Task: estimate the DFT (PBEsol) result for CuMgCa [No. 129].
Answer: bulk resistivity × MFP, basal plane 9.656 10⁻¹⁶ Ω m², bulk resistivity × MFP, c direction 16.94 10⁻¹⁶ Ω m², Hill-averaged Poisson ratio 0.292, polycrystalline longitudinal sound velocity 4.665 km s⁻¹, transverse sound velocity vt of the polycrystalline aggregate 2.528 km s⁻¹ and Debye temperature from elastic constants 297.7 K

Task: estimate the r2SCAN meta-GGA result for AlPt₂Nb [No. 123].
Answer: atomic volume 15 Å^3/atom

Task: estimate the r2SCAN meta-GGA result for OsKF₆ [No. 166].
Answer: atomic volume 15 Å^3/atom
Experimentally, OsKF6 (R-3) has a volume of 15.14 Å³/atom (diffraction).

Q: What does HSE06+D3 give for Hf₃SeS₄Te [No. 1]?
A: The mean interatomic distance between sulfur and its 3 nearest neighbouring atoms is 2.530 Å.